Simulation summary

Mo₂WS₃Se₃ (P3m1, trigonal), point defect Ta_{Mo} (next to 3 S and 3 Se), 1/8 substitution by rVV10 (remark: doubtful) -> calculated widest DOS gap near the Fermi level EF 0.220 eV
LaCa₄B₃O₁₀ (Cm, monoclinic), point defect Cl_{O} (site 2 of 6), 1/20 substitution by hybrid DFT (HSE06) -> calculated widest DOS gap near the Fermi level EF 2.741 eV, calculated energy gap between occupied and unoccupied states 2.346 eV, total spin magnetic moment of the cell 1 μB, maximum spin magnetic moment on a single atom 0.114 μB
KGa3 (F222), Si substituting for Ga (5-fold site), 1 in 18 by hybrid DFT (HSE06) -> calculated widest DOS gap near the Fermi level EF 0.300 eV, calculated energy gap between occupied and unoccupied states 0.000 eV
Co₃RhSb₁₂ (R3̄, rhombohedral) by LC-ωPBE -> calculated widest DOS gap near the Fermi level EF 4.066 eV, calculated energy gap between occupied and unoccupied states 4.066 eV
SnPb₃Se₄ (Pmn2₁, orthorhombic), point defect V_{Se}⁰ (site 3 of 3), periodic cell with 32 atoms by hybrid DFT (HSE06) -> calculated widest DOS gap near the Fermi level EF 0.524 eV, calculated energy gap between occupied and unoccupied states 0.524 eV
MnMg₃O₄ (Cmmm, orthorhombic), point defect V_{Mn}⁰, periodic cell with 32 atoms by DFT (r2SCAN) -> calculated widest DOS gap near the Fermi level EF 1.234 eV, calculated energy gap between occupied and unoccupied states 0.000 eV
Bi2S3O12 (C2/c), Sb substituting for Bi, 1 in 4 by rev-vdW-DF2 -> calculated widest DOS gap near the Fermi level EF 4.253 eV, calculated energy gap between occupied and unoccupied states 4.253 eV
BiSrBS₄ (P1̄, triclinic) by HSE12s -> calculated widest DOS gap near the Fermi level EF 2.524 eV, calculated energy gap between occupied and unoccupied states 2.524 eV
HZn₂BO₄ (P2₁, monoclinic) by HSEsol -> calculated widest DOS gap near the Fermi level EF 4.795 eV, calculated energy gap between occupied and unoccupied states 4.795 eV [experiment: band gap = 5.33 eV (powder, 295 K, diffuse reflectance)]
Ra2FeTaO6 (Fm-3m) by GAM (remark: not the ground state) -> calculated widest DOS gap near the Fermi level EF 0.786 eV, calculated energy gap between occupied and unoccupied states 0.786 eV
MgCa₄Te₅ (R3̄m, rhombohedral) by hybrid DFT (HSE06) -> calculated widest DOS gap near the Fermi level EF 2.356 eV, calculated energy gap between occupied and unoccupied states 2.356 eV
FeTl₃Cl₅ (Fmmm, orthorhombic), point defect Cd_{Tl} (9-fold site), 1/12 substitution by hybrid DFT (HSE06) (remark: doubtful) -> calculated widest DOS gap near the Fermi level EF 2.277 eV
Na₂CsH₂F (Immm, orthorhombic) by r²SCANh -> calculated widest DOS gap near the Fermi level EF 3.830 eV, calculated energy gap between occupied and unoccupied states 3.830 eV
Sn₃S₄Se₂, point defect S_{Se}⁰ in a sheet, periodic cell with 36 atoms by hybrid DFT (HSE06) -> calculated widest DOS gap near the Fermi level EF 2.034 eV, calculated energy gap between occupied and unoccupied states 2.034 eV
Cd₅B₃O₉Cl (Cm, monoclinic), point defect Cdᵢ⁰, periodic cell with 36 atoms by hybrid DFT (HSE06) -> calculated widest DOS gap near the Fermi level EF 2.153 eV, calculated energy gap between occupied and unoccupied states 2.153 eV
Cd₃Pb₄S₅Te₂ (Cm, monoclinic), point defect Cl_{S} (site 2 of 5), 20% Cl substitution by hybrid DFT (HSE06) -> calculated widest DOS gap near the Fermi level EF 1.091 eV, calculated energy gap between occupied and unoccupied states 0.000 eV
BiBa₂KO (P2/m, monoclinic) by RS-DDH -> calculated widest DOS gap near the Fermi level EF 0.742 eV, calculated energy gap between occupied and unoccupied states 0.742 eV
In2Al2P3As (R3m), Si substituting for As (next to 3 Al and 1 In), 1 in 6 by DFT (r2SCAN) -> calculated widest DOS gap near the Fermi level EF 1.364 eV, calculated energy gap between occupied and unoccupied states 0.000 eV
La2CuSbS5 (Ima2), Zn substituting for Sb, 1 in 4 by DFT (LDA) -> calculated widest DOS gap near the Fermi level EF 1.391 eV, calculated energy gap between occupied and unoccupied states 0.000 eV [experiment: undoped La2CuSbS5 (Ima2): band gap = 2.06 eV]
Zn3Mo2O9 (P21/m), Bi substituting for Zn (site 2 of 3), 1 in 6 by DFT (r2SCAN) -> calculated widest DOS gap near the Fermi level EF 2.257 eV, calculated energy gap between occupied and unoccupied states 0.467 eV
CdSiPAs (I2₁2₁2₁, orthorhombic), point defect Bi_{As}, 6.25% Bi substitution by DFT (r2SCAN) -> calculated widest DOS gap near the Fermi level EF 1.365 eV, calculated energy gap between occupied and unoccupied states 1.365 eV
AlGa₂N₃ (P31m, trigonal), point defect V_{Ga}⁰ (site 2 of 2), periodic cell with 36 atoms by DD-r²SCANH -> calculated widest DOS gap near the Fermi level EF 1.740 eV, calculated energy gap between occupied and unoccupied states 1.259 eV, total spin magnetic moment of the cell 3 μB, maximum spin magnetic moment on a single atom 0.626 μB [experiment: AlGa2N3 (alloy, P63mc): band gap = 4.09 eV (film, photoluminescence peak)]
ordered AuBr₀.₅I₀.₅, point defect S_{I} in a sheet, 1/9 substitution by hybrid DFT (HSE06) -> calculated widest DOS gap near the Fermi level EF 2.127 eV, total spin magnetic moment of the cell 0.999 μB, maximum spin magnetic moment on a single atom 0.460 μB
HgCd₆S₅Se₂ (R3m, rhombohedral), point defect V_{S}⁰ (site 5 of 5), periodic cell with 42 atoms by hybrid DFT (HSE06) -> calculated widest DOS gap near the Fermi level EF 1.269 eV, calculated energy gap between occupied and unoccupied states 1.269 eV